First-principles data

- Ni1 Sn1 (P6_3/mmc, #194): LDA (remark: without LO-TO splitting) highest optical phonon frequency at Γ 266 cm-1
- Co1 Fe1 Ge1 V1 (F-43m, #216): PBEsol+SOC net magnetization 0.49 μ_B/atom [lab value: Co1 Fe1 Ge1 V1 (alloy, Im-3m): saturation moment per atom = 0.4481 μB (100 K, magnetization isotherm to 3 T)]
- Br4 Ca1 K2 (C2/m, #12): evGW@r²SCAN theoretical electronic band gap 7.42 eV
- K3 Lu2 Te6 Y1 (C2/m, #12): HSE06 enthalpy of formation -1.58 eV atom⁻¹
- Co4 Fe3 Ge2 (P-3m1, #164): PBEsol enthalpy of formation -0.17 eV atom⁻¹
- WRu2Pt (P4/mmm): RPA@r²SCAN enthalpy of formation -0.18 eV atom⁻¹
- Pd1 Si1 Zr1 (P-62m, #189): LDA theoretical electronic band gap 0.00 eV
- Au2 Ga1 Nb1 (Cmmm, #65): HSE03 N(E) within ~0.4 eV of E_F 0.436 states/eV per atom
- Al1 La1 (Pm-3m, #221): r2SCAN N(E) within ~0.2 eV of E_F 0.297 states/eV per atom, ⟨v_F⟩ 5.382 10⁵ m/s, G_Hill 32.05 GPa, E_Hill 79.62 GPa, C11 71.53 GPa, C12 41.43 GPa
- Ag1 As2 Ba2 Cu1 (P-6m2, #187): HSE06 enthalpy of formation -0.91 eV atom⁻¹
- Al2 Mg2 S3 Te2 (P-3m1, #164), 4.5 GPa: vdW-DF-cx volume 21.8 Å³/atom
- Ga1 K2 O4 Sc1 (P2/m, #10): HISS+SOC theoretical smallest direct gap 6.069 eV, G_Hill 68.03 GPa, E_Hill 172.2 GPa, ν_H 0.266, longitudinal acoustic velocity (polycrystalline average) 7.132 km/s, shear sound speed (polycrystalline) 4.027 km/s
- Ag1 Sc1 Sr1 Te3 (Cmcm, #63): evGW@r²SCAN theoretical smallest direct gap 2.090 eV
- Y6AlGaC2 (Fm-3m): PBEsol theoretical electronic band gap 0.00 eV
- Y2Ni6B (Fm-3m): SevenNet-l3i5 (machine-learned potential) lowest Γ-point phonon frequency excluding acoustic modes (imaginary reported as negative) 69.73 cm-1
- Ti3HfCN3 (P4mm): MACE-MPA-0 (machine-learned potential) C44 151.6 GPa, ν_H 0.235, longitudinal acoustic velocity (polycrystalline average) 8.140 km/s, shear sound speed (polycrystalline) 4.792 km/s, Debye temperature derived from elastic moduli 724.9 K